B2Al4Sb3As3 (No. 156) by HSEsol → computed minimum direct band gap 0.629 eV
PtN2 (No. 205) by LAK → computed minimum direct band gap 2.196 eV
AgGaTe2 (No. 122), under 1 GPa by r2SCAN → computed minimum direct band gap 0.788 eV; vs experiment: AgGaTe2 (chalcopyrite, I-42d) at ambient pressure: band gap = 1.35 eV
CH3N3O2Se (No. 2), under 6 GPa by DSH → computed minimum direct band gap 6.752 eV
monoclinic Cu2GeS3, -1% (100) biaxial strain by HSE06 → computed minimum direct band gap 1.516 eV; vs experiment: unstrained Cu2GeS3 (Cc): band gap = 1.65 eV (powder, 295 K, quantum-efficiency edge)
Mg2SiO4 (No. 139) by r2SCAN → computed minimum direct band gap 5.373 eV; vs experiment: Mg2SiO4 (forsterite, Pnma): band gap = 8.7 eV (300 K, normal-incidence specular reflectance)
GaSiSbN4 (R3) by TM (remark: doubtful: the cell isn't fully relaxed) → computed minimum direct band gap 1.577 eV
InAl4P4As (Imm2) by B1WC → computed minimum direct band gap 2.062 eV
orthorhombic-I HfO2 by HSE06 → computed minimum direct band gap 6.130 eV; vs experiment: HfO2 (monoclinic, P21/c): smallest direct gap = 5.61 eV (powder, 300 K, diffuse reflectance)
ordered In0.8Ga0.2P0.6As0.4 (No. 44), (001) in-plane biaxial strain of +2%, no out-of-plane cell relaxation by HSE06 → computed minimum direct band gap 0.774 eV, E_strain 10.53 meV per atom, ⟨σ∥⟩ (tension positive) 3.083 GPa
Bi2Si3O9 (No. 176), +1.2% uniaxial deformation along [1-100] by M11 → computed minimum direct band gap 10.68 eV
H2Cd2O3 (No. 164) by rev-vdW-DF2 → computed minimum direct band gap 0.658 eV